Computed values

crystal	symmetry	system	method	remark	result	observed
Ag2Ir5	I4/mmm	-	DFT (PBEsol)	-	bulk modulus 259 GPa	-
tetragonal barium dioxide	-	-0.75% uniaxial strain along [110]	r2SCAN+D4	-	calculated smallest direct gap 2.752 eV	-
Ta4NiIr7	C2/m	-	DFT (r2SCAN)	-	lattice constant a 7.871 Å; lattice constant b 7.608 Å; lattice constant c 6.316 Å; density 19.66 g/cm³; mean distance to the nearest neighbour 2.690 Å; β of the conventional cell 108.1 °	-
zirconium disulphide	P63mc	-1.5% biaxial strain in the (0001) plane	HSE06+D3	-	calculated smallest direct gap 2.541 eV; energy relative to the unstrained cell 5.679 meV/atom; mean in-plane stress, positive in tension -2.538 GPa	-
calcium hexafluoroplumbate(IV)	Fm-3m	-	BLYP	-	volume 21 Å³ per atom	-
As2BaLu2	I4/mmm	-	r2SCAN+SOC	-	volume 29 Å³ per atom	-
Pd2HgCu3	P4/mmm	-	hybrid DFT (HSE06)	without LO-TO splitting	highest zone-center phonon 200 cm⁻¹	-
CaInSe2	P4/mmm	-	PET-OMAD-S (machine-learned potential)	-	lowest optical phonon at the zone centre (negative if imaginary) 46.00 cm⁻¹	-
AgCoTe4	P2/m	-	BEEF-vdW	-	bulk modulus 34 GPa	-
Ba2HfO6Pd	Fm-3m	-	rSCAN	-	formation energy -2.7 eV per atom	-
C3Hf2NTa2	Pmmm	-	DFT (PBEsol)	-	formation energy -1.0 eV per atom	-
Ta2V3	Fmmm	at 8 GPa	PBEsol+DMFT	-	largest lasting moment of a d shell in the paramagnet 0.299 μB; largest instantaneous moment of a d shell 1.896 μB; mass enhancement of the quasiparticles 1.227	-
CdCu2S2Se2V	Fmm2	on the lattice of Cu2CdSnS2Se2	DFT (r2SCAN)	-	magnetic moment 0.1 μB per atom	-
ordered Ba0.5Sr0.5O	P4/mmm	-	DFT (LDA)	-	volume 18 Å³ per atom	-
PtSe6SnTi	P312	at 1.5 GPa	optB88-vdW	-	lowest optical phonon at the zone centre (negative if imaginary) -77.13 cm⁻¹	-
ordered Ba0.5Sr0.5O4	C2	-	OFR2	-	volume 13 Å³ per atom	-
Ca2ZnTe2S	Immm	-	BEEF-vdW	-	formation energy -1.3 eV per atom	-
C4HfNbTi2	P4mm	-	DFT (PBEsol)	without LO-TO splitting	highest zone-center phonon 688 cm⁻¹	-
AuLu3Ni2	P4/mmm	-	DFT (PBEsol)	-	formation energy -0.6 eV per atom	-
SrHfPdAs2	I-4m2	-	vdW-DF2	-	formation energy -0.9 eV per atom	-
CoRuTa	P63/mmc	+3% uniaxial strain along [0001]	DFT (r2SCAN)	-	lattice constant a 4.194 Å; lattice constant c 5.442 Å; density 13.66 g/cm³; mean distance to the nearest neighbour 2.521 Å; shortest distance from Co to its first shell of neighbours 2.421 Å; longest distance from Co to its first shell of neighbours 2.777 Å	-
zinc-blende BeS	F-43m	+2% uniaxial strain along [001]	DFT (r2SCAN)	-	energy relative to the unstrained cell 2.262 meV/atom; uniaxial stress, positive in tension 2.605 GPa	-
RhV	P2/m	-	DFT (r2SCAN)	-	lowest optical phonon at the zone centre (negative if imaginary) 120.7 cm⁻¹	-
GeClBr	C2/m	at 2 GPa	RS-DDH	-	calculated band gap 3.5 eV	-
CsKLi2Se4Zr	P2	-3% uniaxial strain along [100]	DD-PBE0	-	calculated band gap 4.1 eV	-
Sc2ZrN3	I4/mmm	-	DFT (PBEsol)	-	lowest optical phonon at the zone centre (negative if imaginary) 206.2 cm⁻¹	-
akimotoite (MgSiO3)	R-3	-	DFT (r2SCAN)	-	density 3.805 g/cm³; mean distance to the nearest neighbour 1.810 Å; lattice constant a 4.731 Å; lattice constant c 13.56 Å; mean distance from the Mg site to its 3 nearest neighbours 1.992 Å	density = 3.81 g/cm³ (ilmenite), a = 4.72, c = 13.52 Å (ilmenite)
GaAl3N4	P3m1	-	DFT (PBEsol)	-	volume 11 Å³ per atom	-
IrNi3Y2	R-3m	-	HISS+SOC	-	density of states within about 0.2 eV of the Fermi level 0.571 states/eV per atom	-
B19 titanium nickelide	Pmma	-	DFT (r2SCAN)	-	volume 13 Å³ per atom	TiNi (P21/m): volume = 13.68 Å³/atom (diffraction)
Hf2S2Se4Zr	P3m1	-	rSCAN	-	hole mass (harmonic mean over directions) 0.290 m_e	-
AuClRb2	P4/mmm	-	PET-OMat-S (machine-learned potential)	-	lowest optical phonon at the zone centre (negative if imaginary) 43.70 cm⁻¹	-